r²SCAN+rVV10 predicts that LiCl3·2H2O (space group P1) has an enthalpy of formation of -1.08 eV per atom.
DFT (r2SCAN) predicts that MgZn12 (space group I4/mmm, tetragonal) has an enthalpy of formation of -0.01 eV per atom.
DFT (r2SCAN) predicts that Rb2TiF6 (space group P-3m1) (remark: without LO-TO splitting) has a highest-frequency Γ mode without LO–TO splitting of 596 cm⁻¹.
r²SCAN+rVV10 gives CsBaP7 (space group P21/m) an enthalpy of formation of -0.55 eV per atom.
DFT (r2SCAN) predicts that Ba4SnS4F4 (space group I-42m, tetragonal) has an enthalpy of formation of -2.80 eV per atom.
hybrid DFT (HSE06) predicts that CsIrS2 (space group P63/mmc, hexagonal) has a theoretical electronic band gap of 2.24 eV.
DFT (r2SCAN) gives Mn2GaAl (space group I4/mmm) a Fermi velocity (RMS average) of 4.64 10⁵ m/s.
DFT (r2SCAN) gives Li2Pt3 (space group R-3m) an average volume per atom of 14.0 Å³ per atom.
PET-MAD, in a cluster expansion on structures that the potential relaxed and DFT didn't predicts that Li2SnBi (space group P4/mmm) (pair: Bi Sn) (remark: not scaled to DFT) has an antisite concentration at 1000 K from a DFT-scaled cluster expansion of a machine-learned potential of 50 % and a chemical ordering energy from a cluster expansion fitted to a machine-learning potential and rescaled to DFT of -4 meV per atom.
r²SCAN+rVV10 gives CaNH (space group I4mm, tetragonal) a theoretical density of 2.64 g cm⁻³, a decomposition energy (negative if stable) of 46 meV per atom and a cohesive energy Ec of 4.05 eV per atom.
DFT (r2SCAN) predicts that HgCd3Se4 (space group C2/m) has an electronic part of the relative permittivity at the r²SCAN level of 7.81.
hybrid DFT (HSE06) gives PbYBiSe4 (space group P2/m, monoclinic) a theoretical direct band gap of 0.93 eV.
DFT-PBEsol gives LiZnGa (space group P-6m2, hexagonal) (wavelength: 300, thickness: 10) a metric chroma (C*) of 5, a solar absorption efficiency of a flat surface of 27 %, a visible light transmittance of a 10 nm thick film of 15 % and a width of the photon-energy range with indefinite permittivity of 0.00 eV.
r²SCAN+rVV10 predicts that BaHgS2 (space group Pmc21, orthorhombic) has an average volume per atom of 27.8 Å³ per atom. Experiment gives it a volume of 27.86 Å³/atom (296 K, diffraction).
DFT (r2SCAN) predicts that HfTiInN (space group P-3m1, trigonal) has a theoretical electronic band gap of 0.00 eV.
DFT (r2SCAN) gives Lu3InO6 (space group R-3, rhombohedral) a theoretical density of 8.89 g cm⁻³, a decomposition energy (negative if stable) of 18 meV per atom and a cohesive energy Ec of 6.58 eV per atom.
DFT-PBEsol predicts that HfTi2N3 (space group Immm, orthorhombic) has a logarithmic average phonon frequency ω_log of 29.9 meV, a λL (clean limit) of 36 nm, a ξ_clean of 73 nm, a relative width of the superconducting gap distribution on the Fermi surface of 45 % and a λ⟨ω²⟩ of 1038 meV².
r²SCAN+rVV10 predicts that LaNb6S8 (space group P-3, trigonal) has an average volume per atom of 17.8 Å³ per atom.
r²SCAN with independent particles and HSE06's gap predicts that RbLiSn2P2 (space group P-3m1, trigonal) (gap: HSE06, wavelength: 589, thickness: 500) has an independent-particle electronic dielectric constant of 10.22.
DFT (r2SCAN) predicts that LaPdGe (space group Pnma, orthorhombic) has a theoretical density of 7.94 g cm⁻³, a decomposition energy (negative if stable) of 50 meV per atom, a cohesive energy Ec of 4.94 eV per atom and a DOS(EF) of 0.90 per eV per atom.
DFT (r2SCAN) predicts that Zn2Pt3O8 (space group P2/m, monoclinic) has an average volume per atom of 11.7 Å³ per atom.
phonons alone in PBEsol, at 300 K predicts that LiSrSnGe (space group Cmcm, orthorhombic) has an electronic mean free path ℓ at T = 300 K of 7.0 nm.
DFT (r2SCAN) gives BaAlGe (space group P-6m2, hexagonal) a net magnetization of 0.00 Bohr magnetons per atom.
r²SCAN+rVV10 gives Be2SnF6 (space group Cmmm, orthorhombic) an enthalpy of formation of -3.06 eV per atom.